formula & symmetry & system & method & cell volume per atom [Å³ per atom] & experiment \\
\hline
LiB3O5 & P21 & - & DFT-PBE & 7.5 & LiB3O5 (Pna21): volume = 9.11 Å³/atom (198 K, diffraction) \\
KMnVO₄ & Pc & - & r2SCAN+U & 18.8 & KMnVO4 (P21/c): volume = 14.10 Å³/atom (293 K, diffraction) \\
CuMnF₄ & P2₁/c & - & DFT-r2SCAN & 11.4 & - \\
Ta₅C₃Sb & P-3m1 & - & r2SCAN+rVV10 & 14.6 & - \\
ZrWC₂ & R-3m & - & DFT-r2SCAN & 11.5 & - \\
CuNi(OH)₂F₂ & P2₁ & - & r2SCAN+rVV10 & 8.5 & - \\
Li₃Cr₂O₅ & P-1 & - & r2SCAN+U & 8.5 & - \\
Ru₂ReGa & Fm-3m & - & DFT-r2SCAN & 14.1 & - \\
Pr₄Co₃O₁₀ & I4/mmm & - & r2SCAN+U & 12.0 & - \\
B2O3 & Cmcm & no spin & r2SCAN+rVV10 & 9.5 & B2O3 (P3121): volume = 9.05 Å³/atom (diffraction) \\
NaLaVO₄ & P4/nmm & - & r2SCAN+rVV10 & 12.7 & - \\
CuFeCl₄ & C2/c & - & r2SCAN+U & 21.8 & - \\